compound	space group	case	expt.	method	remark	result
Tl4V2O7	P-3m1	uniaxial [1-100] strain of -1%	-	PBE	doubtful	CBM effective mass 1.32 m₀
GaN	-	under an applied pressure of 10 GPa	GaN (P63mc) at ambient pressure: highest zone-centre phonon 692 cm⁻¹ (300 K, inelastic x-ray scattering)	SevenNet-0 (machine-learned potential)	without LO-TO splitting	maximum zone-center phonon frequency (no LO-TO splitting) 660 1/cm
Ba2LaTaO6	Pmm2	-	-	LAK	doubtful: it includes the strain energy of another functional's geometry	formation energy -3.33 eV atom⁻¹
ScNbZr2F6	Amm2	under an applied pressure of 6 GPa	-	rVV10	-	crystal density 5.355 g/cm3; average nearest-neighbor distance ⟨d_NN⟩ 2.214 Å; volume change -14.71 %
HfSn2SiO8	Pmmm	-	-	PBE	-	harmonic mean of the directional hole effective masses 2.184 m₀
ordered Si0.5Ge2.5Sb4	Pm	-	-	r²SCAN+rVV10	-	mean density of states in a window of roughly ±0.4 eV centred on E_F 0.269 states/eV per atom
Pt2STe	-	sheet, +1% uniaxial strain along a shortest lattice vector, other dimensions held	-	LDA	doubtful	work function Φ 4.82 eV
YSc2Al2N5	R3m	-	-	HSEsol	-	calculated smallest valence-to-conduction band gap at the same k-point 2.355 eV
FeSe	-	2D sheet	-	WC	doubtful	mean density of states in a window of roughly ±0.2 eV centred on E_F 0.679 states/eV per atom
InBP2	P3m1	uniaxial [0001] strain of +3%	-	r²SCAN	-	mean density of states in a window of roughly ±0.2 eV centred on E_F 0.097 states/eV per atom; strain-induced change in total energy 12.33 meV atom⁻¹; stress along the uniaxial loading direction (positive for tension) 6.975 GPa
ScYN2	P4/mmm	-	-	PBEsol	-	B_0 186 GPa
β-Cu2P2O7	-	under an applied pressure of 12 GPa	-	PBEsol	-	largest O–ligand distance in the first coordination shell 1.558 Å; volume change -9.982 %
TaReS4	-	2D sheet	-	PBEsol	-	EA 4.52 eV
HfGe4SiN8	C2/m	-	-	HSE06@PBE	-	calculated smallest valence-to-conduction band gap at the same k-point 2.244 eV
CoNi3Si4	R3	uniaxial [0001] strain of -1%	-	rev-vdW-DF2	-	mean density of states in a window of roughly ±0.2 eV centred on E_F 0.274 states/eV per atom
ordered In0.5Al0.5N	P3m1	-	-	PET-OMat-S (machine-learned potential)	-	elastic modulus C44 61.89 GPa
Ir5Sn7	I4mm	-3% isotropic strain within the (001) plane	-	PET-OMAD-S (machine-learned potential)	-	strain-induced change in total energy 35.58 meV atom⁻¹; mean in-plane stress σ_∥ (positive = tensile) -10.21 GPa
ordered ReS1.5Te0.5	Imm2	-	-	LDA	-	calculated E_g 0.00 eV
TiSiO4	P321	-	-	r²SCAN	-	mean atomic volume 18.5 Å³/atom
cubic Li3Bi	Fm-3m	-	-	revPBE	-	harmonic mean of the directional hole effective masses 0.222 m₀
ordered MoSe0.5S1.5	-	2D sheet, uniaxially strained by -1.6% along a shortest lattice vector	-	GFN1-xTB (tight binding)	-	CBM effective mass 0.56 m₀
ordered Al0.25Sc0.75N	Pmmm	-	-	HSE06	-	calculated smallest valence-to-conduction band gap at the same k-point 1.347 eV
Li2FeNiF6	P-1	-	-	r²SCAN	-	net magnetization 0.20 μB/atom
NbW2	P-3m1	-	-	PET-MAD-S 1.6 (machine-learned potential)	-	mean atomic volume 16.6 Å³/atom